First-principles data

Task: estimate the DFT (PBEsol) result for orthorhombic Li₅PS₄Cl₂ (Amm2).
Answer: effective mass of electrons 1.22 m_0

Q: What does DFT (PBEsol) give for GeTiO3 (I4/m) (at 0.5 GPa)?
A: The effective mass of electrons is 0.80 m_0.

Task: estimate the DFT (PBE) result for monoclinic ordered W₀.₅Mo₀.₅O₃ (P2₁) (ε_biax = +1% in the (001) plane) (remark: doubtful).
Answer: effective mass of electrons 0.45 m_0

Q: What does DFT (PBEsol) give for rhombohedral aluminium carbide (R-3m) (ε_biax = +1.5% in the (0001) plane) (remark: doubtful)?
A: The effective mass of electrons is 0.34 m_0.

Q: What does DFT-LDA give for cubic perovskite strontium titanium oxide (ε_biax = +1.5% in the (001) plane)?
A: The effective mass of electrons is 0.54 m_0.
In experiments on SrTiO3 (Pm-3m), the electron mass is 1.8 mₑ (roughly, a density-of-states mass, at light doping, below 9 K, from the electronic specific heat, on Nb-doped single crystals).

Task: estimate the DFT (PBE) result for monoclinic HgMg₅O₆ (C2/m).
Answer: effective mass of electrons 0.29 m_0

Q: What does r2SCAN+D4 give for a two-dimensional (2D) nanosheet of HAlO₂ (in-plane uniaxial ε = +2.4%, ⊥ shortest lattice translation, other dimensions kept constant) (remark: doubtful: the differences between the cells may be largely numerical noise or rounding)?
A: The effective mass of electrons is 0.67 m_0.

Q: What does GFN1-xTB (tight binding) give for orthorhombic AlB₃N₄ (Imm2) (at p = 6 GPa) (remark: doubtful: the gap is so narrow that the bands may be inverted)?
A: The effective mass of electrons is 0.56 m_0.

Task: estimate the DFT (r2SCAN) result for tetragonal WBa₂TeO₈ (I-4).
Answer: effective mass of electrons 0.96 m_0

Task: estimate the DFT (PBE) result for monoclinic ordered LiTa₀.₅Nb₀.₅O₃ (C2) (+0.5% uniaxial strain parallel to [010]) (remark: doubtful).
Answer: effective mass of electrons 4.00 m_0

Task: estimate the DFT-LDA result for orthorhombic Nb₂TaCs₃O₉ (Cmmm).
Answer: effective mass of electrons 0.38 m_0

Q: What does PBE+D3(BJ) give for trigonal ordered HfS₀.₅Se₁.₅ (P3m1) (remark: doubtful: the gap is so narrow that the bands may be inverted)?
A: The effective mass of electrons is 0.44 m_0.